Computed values

Experiment gives unstrained Ag1 As1 Hg1 S3 (Cc) a volume of 21.86 Å³/atom (diffraction). According to r2SCAN, Ag1 As1 Hg1 S3 [Cc, No. 9] (-0.8% (010) biaxial strain) has a mean atomic volume of 22.5 Å3/atom.